DFT results

formula & symmetry & method & birefringence magnitude & optical refractive index & observed \\
\hline
zircon-type yttrium arsenate & - & HSE06, of the electrons alone, at long wavelengths & 0.113 & 1.787 & - \\
Y$_{2}$O$_{4}$ & C2/m & r2SCAN, of the electrons alone, at long wavelengths & 0.144 & 1.970 & - \\
spinel nickel germanate & - & HSE06, on the structure from r2SCAN+U, of the electrons alone, at long wavelengths & 0.000 & 2.029 & - \\
VCu$_{3}$O$_{6}$ & Cmc2$_{1}$ & HSE06, on the structure from r2SCAN, of the electrons alone, at long wavelengths & 0.497 & 2.192 & - \\
orthorhombic lanthanum scandate & Pnma & HSE06, of the electrons alone, at long wavelengths & 0.039 & 2.074 & LaScO3 (Pnma): refractive index 2.15 (film, ellipsometry at 400 nm) \\
ScHo$_{3}$O$_{6}$ & R-3 & HSE06, of the electrons alone, at long wavelengths & 0.020 & 1.911 & - \\
SnZrO$_{4}$ & Cmmm & r2SCAN, of the electrons alone, at long wavelengths & 0.148 & 2.078 & - \\
epsilon-silver vanadium oxide & - & HSE06, of the electrons alone, at long wavelengths & 0.195 & 2.250 & - \\